DFT results

TaSn$_3$S$_4$Se$_4$ (space group No. 6), tellurium substituting for selenium (site 1 of 3), substituted fraction x = 1/8 by optB88-vdW (remark: doubtful: it includes the strain energy of another functional's geometry) → substitution energy 0.40 eV
Ta$_6$Al$_7$ (space group No. 166) by SevenNet-l3i5 (machine-learned potential) → volume 16.5 Å³ per atom
AgAu3Cu2Sn2 (space group Pm), neutral Ag vacancy, 32-atom cell, from the pure elements by r²SCAN → formation energy 0.21 eV
W$_3$Mo$_5$ (space group No. 25), niobium substituting for molybdenum (site 3 of 5), substituted fraction x = 1/20 by HSE06 → substitution energy -0.43 eV
Sb$_8$Te$_3$ (space group No. 12), neutral antimony self-interstitial, Sb-rich case, periodic cell with 33 atoms by HSE06+D3(BJ) (remark: doubtful: it includes the strain energy of another functional's geometry) → formation energy 1.64 eV
RbInSe$_2$ (rubidium indium diselenide) (space group No. 12) by HSE06 → volume 28.9 Å³ per atom; vs measured: RbInSe2 (C2/c): volume 32.77 Å³/atom (diffraction)
Cs2CaCl2I2 (space group I4/mmm), (100) surface, 8.1 Å film by HSE06 → computed smallest direct gap 4.400 eV
VSeSN3Cl2 (space group P-1) by r²SCAN (remark: doubtful: it includes the strain energy of another functional's geometry) → energy of mixing from VS2N3Cl2 and VSe2N3Cl2 in the P-1 structure -15.76 meV/atom
Si6CGe5 (space group Pm), H substituting for Ge (site 2 of 5), 1 in 20 by GFN1-xTB (tight binding) → density of states within about 0.4 eV of the Fermi level 0.166 states/eV per atom
cinnabar-type mercury selenide, lead substituting for mercury, substituted fraction x = 1/12 by r2SCAN+rVV10 → substitution energy -0.39 eV
Hf$_2$InN (space group No. 194) by HISS → density of states within about 0.4 eV of the Fermi level 0.278 states/eV per atom
CuAlSeTe (space group No. 9) by MACE-MPA-0+D3(BJ) (machine-learned potential) → volume 24.1 Å³ per atom
HfNiGe$_2$(100) slab (space group No. 31), 7.8 Å thick by LDA (remark: doubtful: it includes the strain energy of another functional's geometry) → surface energy 1.69 J/m²
Nb$_2$C (diniobium carbide) (space group No. 164), manganese substituting for niobium, substituted fraction x = 1/18 by PET-OMat-S (machine-learned potential) → substitution energy 1.26 eV
Sc5Pd4Zn (space group P4/mmm), (110) surface, 6.9 Å film by r²SCAN → computed band gap 0.00 eV
TiTa2Si2Ge4 (space group C2) by PET-MAD-S 1.6 (machine-learned potential) → formation energy -0.33 eV per atom
WMo$_3$C$_2$ (space group No. 3), neutral molybdenum self-interstitial, 24-atom cell, μ$_i$ = μ$_i$(pure element) by r2SCAN+SOC (remark: doubtful: it includes the strain energy of another functional's geometry) → formation energy 6.30 eV
Ga$_4$BAs$_3$Sb$_2$(11$\bar{2}$0) slab (space group No. 160), 8.0 Å thick by HSE06 → computed smallest direct gap 1.337 eV
Ca$_4$PbO$_5$ (space group No. 79) by PBEsol → lattice constant a 7.691 Å, lattice constant c 4.879 Å, density 5.150 g/cm³, mean distance to the nearest neighbour 2.339 Å, mean distance from Pb to its 6 nearest neighbours 2.525 Å
InSbS (space group No. 12) by r2SCAN+D3(BJ) → computed widest gap near the Fermi level 1.199 eV, computed gap between filled and empty levels 1.199 eV
WIr$_2$In(110) slab (space group No. 123), 16.1 Å thick by HSE06 → work function 4.64 eV
Pt$_2$NiAl$_3$ (space group No. 160), neutral aluminum self-interstitial, 24-atom simulation cell by PBEsol → density of states within about 0.4 eV of the Fermi level 0.419 states/eV per atom
CsRbCa2Bi2 (space group P4mm), neutral Rb vacancy, 24-atom cell by r²SCAN (remark: doubtful: a label or description may not fit the structure that was computed) → mean outward shift of the defect site's first shell of neighbours -0.017 Å
CuSn$_2$(100) slab (space group No. 62), 8.0 Å thick by r2SCAN+SOC (remark: doubtful: it includes the strain energy of another functional's geometry) → surface energy 0.59 J/m²